C2H4O (P21/c): calculated and measured properties

### Volume
| source | value | notes |
|---|---|---|
| r²SCAN+rVV10 | 8.2 Å³/atom | calculated |
| experiment | 8.99 Å³/atom | 100 K, diffraction |